According to PET-OMat-S (machine-learned potential), Co$_5$WSi$_4$ in P4/mmm, tetragonal has a volume per atom of 11.2 Å3/atom.
According to HSE12, CuBiTe in C2/c has a volume per atom of 27.4 Å3/atom.
According to LDA, O in P4$_1$2$_1$2, tetragonal has a volume per atom of 15.4 Å3/atom.
At the PET-OMAD-S (machine-learned potential) level, K$_2$CdSiTe$_4$ in Fmm2, orthorhombic shows a volume per atom of 31.6 Å3/atom.
At the r2SCAN level, Sr$_3$NiN$_2$O in P4/mmm, tetragonal shows a volume per atom of 18.0 Å3/atom.
At the LDA level, GaVSe$_4$ in Pnc2, orthorhombic shows a volume per atom of 19.9 Å3/atom.
According to GAM, Pb$_2$Cd$_2$SnS$_5$ in I4mm, tetragonal (+1% biaxial strain in the (110) plane) has a volume per atom of 26.9 Å3/atom.
At the MACE-MPA-0 (machine-learned potential) level, Mo$_4$Cu$_3$ in Fmmm, orthorhombic shows a volume per atom of 14.3 Å3/atom.
At the r2SCAN level, Co$_5$Al$_6$ in Immm, orthorhombic (-0.8% uniaxial strain along [100]) shows a volume per atom of 12.1 Å3/atom.
In experiments on Cr3B4 (Immm) at ambient pressure, the volume is 8.20 Å³/atom (diffraction). At the PBEsol level, Cr$_3$B$_4$ in Immm, orthorhombic (at 4 GPa) shows a volume per atom of 7.7 Å3/atom.
At the HSE06 level, KAuPSe$_3$ in C2/m, monoclinic (+1.2% uniaxial strain along [100]) shows a volume per atom of 28.9 Å3/atom.
At the GFN1-xTB (tight binding) level, Ge$_3$Si in P2$_1$/m, monoclinic (-2% biaxial strain in the (001) plane) shows a volume per atom of 23.1 Å3/atom.
At the PBEsol level, Rb2SnBrI3 in I4mm shows a volume per atom of 47.6 Å3/atom.
Experiment gives C14H9I (Pnma) a volume of 11.48 Å³/atom (293 K, diffraction). At the rVV10 level, C$_{14}$H$_9$I in Pnma, orthorhombic shows a volume per atom of 11.0 Å3/atom.
According to PBEsol, Co2Ni3Al3 in Amm2 (at 10 GPa) has a volume per atom of 10.7 Å3/atom.
According to PET-MAD-S 1.6 (machine-learned potential), TiIrRhAl in I-4m2 has a volume per atom of 14.2 Å3/atom.